Simulation summary

We ran DFT-r2SCAN on ordered Hf0.5Ti0.5O2 (P-4m2, no. 115) and found that its theoretical band gap E_g is 2.76 eV. When Hf0.5Ti0.5O2 (orthorhombic, Pbcn) is measured, the optical gap is 3.42 eV (nanostructure, nanocrystalline sputtered film, allowed indirect transition, optical transmission).
We ran GLLB-SC on rocksalt sodium fluoride (+2% equibiaxial strain in (001), other strain components zero) and found that its theoretical band gap E_g is 12.31 eV. When unstrained NaF (NaCl structure, Fm-3m) is measured, the band gap is 11.6 eV.
We ran DFT-PBEsol on CSi3O8 (Cmmm) and found that its theoretical band gap E_g is 2.06 eV.
We ran DFT-PBE on Zr2NbN3 (C2/c, no. 15) and found that its theoretical band gap E_g is 0.00 eV.
When TaNbS5 (Amm2, no. 38) is calculated with RPBE+SOC, the theoretical band gap E_g is 0.00 eV.
When MgNiH2 (P4/mmm, no. 123) (+3% equibiaxial strain in (001), other strain components zero) is calculated with DFT-PBE, the theoretical band gap E_g is 0.00 eV.
When CaCdBr4 (C2/m, no. 12) (lattice parameters set to CaCdCl4 values) is calculated with DFT-r2SCAN, the theoretical band gap E_g is 3.69 eV.
We ran LDA (VWN) on AuCuSn2 (P-3m1, no. 164) (uniaxial [0001] strain of +3%) and found that its theoretical band gap E_g is 0.00 eV.
We ran DFT (LDA) on aluminum orthotantalate (AlTaO4) (I-4m2, no. 119) and found that its theoretical band gap E_g is 2.28 eV.
We ran DFT-PBEsol on Na4Au2SbAs (Amm2) (-1.5% biaxial strain in the (100) plane) and found that its theoretical band gap E_g is 0.27 eV.
When dirubidium trisulfide (Rb2S3) (Cmc21, no. 36) (+1% equibiaxial strain in (100), other strain components zero) is calculated with DFT-PBE, the theoretical band gap E_g is 1.31 eV.
When zincblende aluminum monophosphide (F-43m, no. 216) (uniaxial [110] strain of +1.2%) is calculated with GW (G₀W₀@PBE), the theoretical band gap E_g is 2.29 eV. As measured, unstrained AlP (F-43m) has a band gap of 2.45 eV (300 K, indirect absorption edge).
When InGa4AlSb6 (Cm, no. 8) ((001) biaxial strain, ε = +1.5%) is calculated with DFT-r2SCAN (remark: doubtful: the gap is so narrow that the bands may be crossed or inverted), the theoretical band gap E_g is 0.11 eV.
When LaCrO2S (P4/mmm, no. 123) (lattice parameters set to LaTiO2S values) is calculated with RPBE, the theoretical band gap E_g is 0.00 eV.
When SrGeS3 (R3m) is calculated with optB88-vdW, the theoretical band gap E_g is 0.22 eV.
We ran DFT (LDA) on ordered Zr0.5Hf0.5Si (Pmmm, no. 47) and found that its theoretical band gap E_g is 0.00 eV.